First-principles data

- rhombohedral SnZn3Y4 (R-3m): GGA-PBEsol computed bandgap 0.00 eV
- NiAgCu2 (I4/mmm): PBEsol+DMFT computed bandgap 0.00 eV
- AlB2P2As (C2), Sb substituting for P (next to 2 Al and 2 B), 1 in 12: PET-OMat-S (machine-learned potential) substitution energy E_sub 1.56 eV
- orthorhombic CuAg5Mg2 (Pbam), neutral Mg monovacancy, 32-atom supercell: SCAN+rVV10 D(E) averaged from about 0.4 eV below to about 0.4 eV above E_F 0.283 states/eV per atom
- monoclinic Hg4Cd2Se3Te3 (Cm), neutral Te monovacancy (next to 1 Cd and 3 Hg), pure-element reservoirs, 36-atom supercell: HSE (remark: doubtful: it includes the strain energy of another functional's geometry) E_form 1.70 eV
- Ca3ZnN (Pm-3m): r2SCAN+D3(BJ)-ATM D(E) averaged from about 0.4 eV below to about 0.4 eV above E_F 0.571 states/eV per atom
- monoclinic Cu2LiNaRb2As2 (Pm): GGA-PBEsol crystallographic density D_x 3.770 g/cm^3, average nearest-neighbor distance 2.730 Å, lattice parameter a 6.256 Å, cell parameter along the b axis 5.142 Å, c 6.591 Å, cell angle beta (conventional cell) 97.04 °
- MgCdHgTe3 (Cm): HSE computed bandgap 1.47 eV
- LiInSe2 (R-3m), (10-10) surface, 5.6 Å film: HSEsol electron affinity χ 3.91 eV
- trigonal BaSi2 (P-3m1), Ta substituting for Ba, 1 in 9: PET-MAD-S 1.6 (machine-learned potential) substitution energy E_sub 2.89 eV
- CuAlSeTe (Cc), (010) surface, 12.2 Å film: HISS computed minimum direct energy gap 2.796 eV
- LaGaOS2 (Pbcm), As substituting for O, 1 in 8: r2SCAN0 (remark: doubtful) computed widest gap in the density of states around E_F 2.105 eV [experiment: undoped LaGaOS2 (Pbcm): band gap = 3.0 eV (diffuse reflectance)]
- monoclinic ordered GaSe0.75S0.25 (C2/m), sheet, 1L: r2SCAN+D3(BJ) CBM effective mass 0.28 m_e
- tetragonal SnCuPdPt (I-4m2), Ga at the Pt position, 1-in-8 replacement: r²SCAN D(E) averaged from about 0.4 eV below to about 0.4 eV above E_F 0.378 states/eV per atom
- trigonal AlSiO3 (P-31m): rSCAN directional harmonic mean hole mass ⟨1/m_h*⟩⁻¹ 0.850 m_e
- monoclinic CuAuSr2 (P21/m), La at the Sr position (next to 3 Au and 4 Cu), 1-in-16 replacement: r2SCAN+SOC D(E) averaged from about 0.4 eV below to about 0.4 eV above E_F 0.550 states/eV per atom
- orthorhombic Bi3AgO4Br2 (Amm2), Sn at the Bi position (site 2 of 3), 1-in-9 replacement: HSE substitution energy E_sub 0.54 eV
- tetragonal NiAg2Ba2O2Se2 (I4/mmm), Sb at the Se position, 1-in-8 replacement: HISS (remark: doubtful: the cells may be in different spin or electronic states, so their differences needn't come from the stated change) net μ_spin per cell 7 μ_B
- monoclinic ZnHf2C (P21/m), neutral Zn monovacancy, pure-element reservoirs, 32-atom supercell: GGA-PBEsol E_form 2.17 eV
- monoclinic Ni3PdPt2 (C2), Ga at the Ni position (site 3 of 3), 1-in-18 replacement: vdW-DF-cx D(E) averaged from about 0.4 eV below to about 0.4 eV above E_F 1.482 states/eV per atom, electron spin polarization in an energy window around E_F -41.20 %, net μ_spin per cell 14.93 μ_B, maximum local spin moment 0.741 μ_B
- tetragonal Zn2Hg2CdTe5 (I-4m2): vdW-DF3-opt2 computed bandgap 0.00 eV
- monoclinic Mo4V (C2/m), (010) facet, 4.4 Å thick layer: HSE computed bandgap 0.00 eV
- trigonal Sn2Li6SiF18 (P3): r²SCAN CBM effective mass 0.97 m_e
- cubic SrNaAs (F-43m): SOGGA (remark: doubtful) directional harmonic mean hole mass ⟨1/m_h*⟩⁻¹ 1.094 m_e
- Pt5AgZn6 (Cmmm), neutral Pt vacancy (site 2 of 3), 36-atom cell, from the pure elements: HSE (remark: doubtful: it includes the strain energy of another functional's geometry) E_form 1.73 eV
- orthorhombic HBiSe2O6 (Cmc21), sheet, 3 layers thick: r2SCAN+D3(BJ) (remark: doubtful) electron affinity χ 2.39 eV
- monoclinic GaInYN3 (P21), (001) facet, 10.6 Å thick layer: HSE computed bandgap 2.22 eV
- orthorhombic Co6TaTi5 (Cmmm): r2SCAN+rVV10 (remark: doubtful: it includes the strain energy of another functional's geometry) E_f -0.39 eV atom⁻¹
- trigonal BiOsBaO6 (P312), neutral F interstitial defect, pure-element reservoirs, 27-atom supercell: r²SCAN E_form -2.92 eV
- PrMn2Ge2 (I4/mmm), (100) surface, 3.9 Å film: PBEsol+SOC total magnetic moment per atom 1.67 Bohr magnetons per atom
- monoclinic AuPd3Fe (C2/c): GGA-PBEsol (remark: without LO-TO splitting) highest phonon wavenumber at q = 0 (without LO–TO splitting) 223 cm⁻¹
- rock-salt scandium monosulfide (Fm-3m), Se at the S position, 3.7% Se-doped: r²SCAN D(E) averaged from about 0.4 eV below to about 0.4 eV above E_F 0.526 states/eV per atom